r2SCAN run on K2Mg3P4Si (C222) finished: length of lattice vector a = 5.899 Å, cell length b = 13.87 Å, cell parameter along the c axis = 5.910 Å, theoretical density = 2.081 g/cm³, mean distance to the closest neighbouring atom = 2.616 Å
r2SCAN run on Ga4LuTi2 (I4/mmm), uniaxially strained by +1.2% along [001] finished: length of lattice vector a = 6.624 Å, cell parameter along the c axis = 5.507 Å, theoretical density = 7.553 g/cm³, mean distance to the closest neighbouring atom = 2.682 Å, d_min(Ga–first shell) = 2.605 Å, maximum first-shell Ga–neighbour separation r_max = 2.929 Å; vs experiment: unstrained Ga4LuTi2 (YbMo2Al4 type, I4/mmm): a = 6.662, c = 5.484 Å
r2SCAN run on BiS2Ti (P-6m2) finished: length of lattice vector a = 3.438 Å, cell parameter along the c axis = 8.573 Å, theoretical density = 6.072 g/cm³, mean distance to the closest neighbouring atom = 2.555 Å, d_min(Bi–first shell) = 2.826 Å, maximum first-shell Bi–neighbour separation r_max = 2.826 Å
HSE06 run on CdMgTe2 (R3m), uniaxially strained by -2% along [0001] finished: length of lattice vector a = 4.634 Å, cell parameter along the c axis = 22.06 Å, theoretical density = 4.759 g/cm³, mean distance to the closest neighbouring atom = 2.794 Å, d_min(Te–first shell) = 2.775 Å, maximum first-shell Te–neighbour separation r_max = 2.832 Å
r2SCAN run on GeIrLa (P4/nmm) finished: length of lattice vector a = 4.199 Å, cell parameter along the c axis = 7.580 Å, theoretical density = 10.03 g/cm³, mean distance to the closest neighbouring atom = 2.732 Å, average nearest-neighbor distance around Ir (CN = 4) = 2.546 Å
HSE06 run on BiCdFSr (P4/nmm), uniaxially strained by +1% along [110] finished: length of lattice vector a = 4.543 Å, cell parameter along the c axis = 9.664 Å, theoretical density = 7.127 g/cm³, mean distance to the closest neighbouring atom = 2.780 Å, d_min(Cd–first shell) = 2.988 Å, maximum first-shell Cd–neighbour separation r_max = 3.236 Å
r2SCAN run on WC-type HfS (P-6m2) finished: length of lattice vector a = 3.394 Å, cell parameter along the c axis = 3.433 Å, theoretical density = 10.21 g/cm³, mean distance to the closest neighbouring atom = 2.605 Å, average nearest-neighbor distance around Hf (CN = 6) = 2.605 Å; vs experiment: a = 3.375, c = 3.435 Å (hexagonal)
r²SCAN+D3(BJ) run on Ag2Bi2O2SSe (P4mm) finished: length of lattice vector a = 3.948 Å, cell parameter along the c axis = 9.293 Å, theoretical density = 8.903 g/cm³, mean distance to the closest neighbouring atom = 2.509 Å
r2SCAN run on Al3SnZn2 (P4/mmm) (remark: doubtful: the k-mesh, or the interpolation on it, may be too coarse) finished: length of lattice vector a = 2.975 Å, cell parameter along the c axis = 11.86 Å
r²SCAN+D3(BJ) run on alpha-Bi2O5Se finished: length of lattice vector a = 11.36 Å, cell length b = 16.27 Å, cell parameter along the c axis = 5.480 Å, theoretical density = 7.567 g/cm³, mean distance to the closest neighbouring atom = 1.928 Å, d_min(O–first shell) = 1.696 Å; vs experiment: a = 11.425, b = 16.244, c = 5.487 Å (293 K, diffraction, on the paper's own axes)
HSE06 run on Cd2Pb2S3Se (R-3m) finished: length of lattice vector a = 4.063 Å, cell parameter along the c axis = 40.07 Å, theoretical density = 7.083 g/cm³, mean distance to the closest neighbouring atom = 2.848 Å, d_min(S–first shell) = 2.766 Å, maximum first-shell S–neighbour separation r_max = 2.954 Å
HSE06 run on Cu2S2SiTe2Zn (C2) finished: length of lattice vector a = 12.48 Å, cell length b = 5.627 Å, cell parameter along the c axis = 5.600 Å, theoretical density = 5.037 g/cm³, mean distance to the closest neighbouring atom = 2.325 Å, angle between the a and c axes of the conventional cell = 115.2 °
r2SCAN run on MgZn3O4 (P-4m2), +2% biaxial strain in the (001) plane finished: length of lattice vector a = 3.297 Å, cell parameter along the c axis = 8.780 Å, theoretical density = 4.950 g/cm³, mean distance to the closest neighbouring atom = 1.978 Å, d_min(O–first shell) = 1.968 Å, maximum first-shell O–neighbour separation r_max = 1.986 Å
r2SCAN run on Sc2Ni2Zn (Immm) finished: length of lattice vector a = 4.077 Å, cell length b = 5.141 Å, cell parameter along the c axis = 7.466 Å, theoretical density = 5.787 g/cm³, mean distance to the closest neighbouring atom = 2.479 Å
r2SCAN run on IrV8 (I4/mmm) finished: length of lattice vector a = 8.957 Å, cell parameter along the c axis = 2.969 Å, theoretical density = 8.361 g/cm³, mean distance to the closest neighbouring atom = 2.558 Å
r2SCAN run on BCa2Co2Si (Immm), (100) plane strained biaxially by -3% finished: length of lattice vector a = 4.003 Å, cell length b = 5.836 Å, cell parameter along the c axis = 8.782 Å, theoretical density = 3.836 g/cm³, mean distance to the closest neighbouring atom = 2.150 Å, d_min(B–first shell) = 1.777 Å
PBEsol run on BaAg2HfSe3S (P1) finished: length of lattice vector a = 6.418 Å, cell length b = 6.444 Å, cell parameter along the c axis = 6.651 Å, theoretical density = 6.308 g/cm³, mean distance to the closest neighbouring atom = 2.578 Å
r2SCAN run on AgPt2Sc (P4/mmm) finished: length of lattice vector a = 4.109 Å, cell parameter along the c axis = 3.863 Å, theoretical density = 13.82 g/cm³, mean distance to the closest neighbouring atom = 2.820 Å, average nearest-neighbor distance around Pt (CN = 12) = 2.848 Å
PBEsol run on ZnV2O6 (C2), -1.5% biaxial strain in the (100) plane (remark: doubtful) finished: length of lattice vector a = 9.382 Å, maximum first-shell O–neighbour separation r_max = 2.006 Å
r2SCAN run on AlAsSZn (R3m) finished: length of lattice vector a = 3.930 Å, cell parameter along the c axis = 19.07 Å, theoretical density = 3.894 g/cm³, mean distance to the closest neighbouring atom = 2.358 Å, d_min(S–first shell) = 2.304 Å, maximum first-shell S–neighbour separation r_max = 2.413 Å
PBEsol run on CoCrCu2O4 (C2/m), (001) plane strained biaxially by -2.4% finished: length of lattice vector a = 4.773 Å, cell length b = 2.817 Å, cell parameter along the c axis = 11.53 Å, theoretical density = 6.471 g/cm³, mean distance to the closest neighbouring atom = 1.858 Å, d_min(O–first shell) = 1.837 Å
r2SCAN run on Zn2HgAsI3 (Pm) finished: length of lattice vector a = 7.160 Å, cell length b = 4.473 Å, cell parameter along the c axis = 7.615 Å, theoretical density = 5.359 g/cm³, mean distance to the closest neighbouring atom = 2.549 Å, angle between the a and c axes of the conventional cell = 90.59 °
HSE06 run on TaMnIrAl (F-43m), -0.75% uniaxial strain along [111] finished: length of lattice vector a = 6.063 Å, theoretical density = 13.56 g/cm³, mean distance to the closest neighbouring atom = 2.607 Å, d_min(Ir–first shell) = 2.609 Å, maximum first-shell Ir–neighbour separation r_max = 2.631 Å, mean strain normal to the load axis = 0.167 %
PBEsol run on CdPb4STe4 (R3m) finished: length of lattice vector a = 4.420 Å, cell parameter along the c axis = 53.86 Å, theoretical density = 8.109 g/cm³, mean distance to the closest neighbouring atom = 3.078 Å